RPA@r2SCAN predicts that PtSnTiS4Se2 (space group #8) has an energy of formation of -0.76 eV/atom.
DFT (LDA) gives Mg4TeSeCl4 (space group #12) an energy of formation of -1.69 eV/atom.
DFT-PBEsol gives PbGaZn4Ag2Ba2 (space group #5) an energy of formation of -0.25 eV/atom.
DFT (r2SCAN) gives In3AgAu6 (space group #11) an energy of formation of -0.17 eV/atom.
DFT-PBEsol predicts that Hg2Ag3CuSi2S8 (space group #1) has an energy of formation of -0.37 eV/atom.
PET-OMat-S (machine-learned potential) gives Zn2Rh3Mo (space group #123) an energy of formation of -0.32 eV/atom.
MACE-MPA-0 (machine-learned potential) gives ZnNi2Sc (space group #123) an energy of formation of -0.39 eV/atom.
PET-OMat-S (machine-learned potential) predicts that Cu2RhBa (space group #160) has an energy of formation of -0.09 eV/atom.
rSCAN gives Al4GaIn3Sb3As5 (space group #6) (remark: doubtful: it includes the strain energy of another functional's geometry) an energy of formation of -0.39 eV/atom.
DFT-PBEsol predicts that InHf2N (space group #160) has an energy of formation of -1.12 eV/atom.
r2SCAN+SOC gives Y6C2N (space group #12) (remark: doubtful: it includes the strain energy of another functional's geometry) an energy of formation of -0.74 eV/atom.
HSE06+D3(BJ) predicts that OsKOBr4 (space group #12) (remark: doubtful: it includes the strain energy of another functional's geometry) has an energy of formation of -0.98 eV/atom.
DFT-PBEsol gives Co7Pt (space group Fm-3m) an energy of formation of 0.01 eV/atom.
DFT (r2SCAN) predicts that A15 niobium-germanium has an energy of formation of -0.34 eV/atom.
TM gives HgGeO3 (space group R-3c) an energy of formation of -1.16 eV/atom.
DFT (r2SCAN) gives Ta3Sr3BaNaO12 (space group #166) an energy of formation of -3.15 eV/atom.
optB88-vdW predicts that AlHf4C2Te (space group #187) (remark: doubtful: it includes the strain energy of another functional's geometry) has an energy of formation of -0.83 eV/atom.
OFR2 predicts that Ta5Si (space group #65) (remark: doubtful: it includes the strain energy of another functional's geometry) has an energy of formation of -0.13 eV/atom. In the lab, Ta5Si (phase not stated) shows a formation enthalpy of -135 kJ/mol, or -0.234 eV/atom (298 K).
r2SCAN+D3(BJ) predicts that GaAlIn4Te2Se4 (space group #8) has an energy of formation of -0.58 eV/atom.
r2SCAN+D3(BJ) predicts that Sc6Se2S3 (space group C2/m) (remark: doubtful: it includes the strain energy of another functional's geometry) has an energy of formation of -1.90 eV/atom.
DFT (r2SCAN) gives Co4V3HfSi4 (space group #6) an energy of formation of -0.61 eV/atom.
PET-MAD-S 1.6+D3(BJ) (machine-learned potential) predicts that Ga2Cs4H8ClF (space group #139) has an energy of formation of -0.60 eV/atom.
PET-OMat-S (machine-learned potential) predicts that Al3PdNi2Zr3 (space group #189) has an energy of formation of -0.68 eV/atom.
rVV10 predicts that an atomically thin sheet of Pt2Hf2S3Se5 (space group #8) (1-layer) has an energy of formation of -0.73 eV/atom.
MS1 predicts that Zr6O3N (space group #146) (remark: doubtful: it includes the strain energy of another functional's geometry) has an energy of formation of -2.01 eV/atom.
DFT (r2SCAN) gives ordered InAs0.5Sb0.5 (space group #26) an energy of formation of -0.30 eV/atom.
SevenNet-0 (machine-learned potential) gives CuRb4CsSb2 (space group #166) an energy of formation of -0.32 eV/atom.
MACE-MPA-0 (machine-learned potential) predicts that ThCs2Cl6 (space group #225) has an energy of formation of -2.30 eV/atom. Measurements on ThCs2Cl6 (P-3m1) find a formation enthalpy of -2.451 eV/atom (298 K, solution calorimetry in hydrochloric acid).
DFT-PBEsol gives Cs2NH5 (space group #8) an energy of formation of -0.31 eV/atom.
MACE-MPA-0 (machine-learned potential) gives ordered AlAs0.25Sb0.75 (space group #156) an energy of formation of -0.22 eV/atom.
TM predicts that Rh2HfLa (space group #123) (remark: doubtful: it includes the strain energy of another functional's geometry) has an energy of formation of -0.70 eV/atom.
TM predicts that Ni2Zr5 (space group #15) (remark: doubtful: it includes the strain energy of another functional's geometry) has an energy of formation of -0.17 eV/atom.